## MoTiAl2 (No. 123)
HISS results
density of states within about 0.2 eV of the Fermi level: 0.447 states/eV per atom
mean Fermi velocity: 4.842 10⁵ m/s

## Ba3InO (Pm-3m)
HSE results
computed band gap: 0.0 eV

## Re4S4Te3Se (No. 160), ε_biax = +1% in the (0001) plane
GGA-PBEsol results
remark: without LO-TO splitting
top optical phonon: 452 cm-1

## ReB2-type ruthenium diboride
HSEsol results
density of states within about 0.2 eV of the Fermi level: 0.196 states/eV per atom

## Au2GaSb (No. 160)
MACE-MPA-0 (machine-learned potential) results
shear modulus (Hill average): 7.55 GPa
Young's modulus (Hill average): 21.87 GPa
elastic constant C11: 69.79 GPa
elastic constant C12: 64.79 GPa
elastic constant C13: 68.51 GPa
elastic constant C33: 105.5 GPa

## AgCuCdSiTe4 (I-4)
mBEEF results
computed band gap: 0.7 eV

## NiAs-type niobium monosulfide, ε_biax = +1.5% in the (10-10) plane
MACE-MPA-0 (machine-learned potential) results
volume: 16 Å³/atom
experimental value: unstrained NbS (P63/mmc): volume 15.42 Å³/atom (diffraction)

## MnNi2AuN (P4/mmm)
HSE results
volume: 12 Å³/atom

## yttrium niobate (YNbO4) (No. 216)
vdW-DF3-opt1 results
lowest optical phonon at the zone centre (negative if imaginary): 27.64 cm⁻¹

## Zn5NiO6 (No. 12), +4.5% shear deformation between [100] and [010]
GGA-PBEsol results
lowest optical phonon at the zone centre (negative if imaginary): 129.2 cm⁻¹

## TiV2MoN4 (No. 156)
r²SCAN results
volume: 9 Å³/atom

## CaHf2Ir2 (No. 139), constrained to the CaNb2Ir2 lattice
HSE results
density of states within about 0.2 eV of the Fermi level: 0.537 states/eV per atom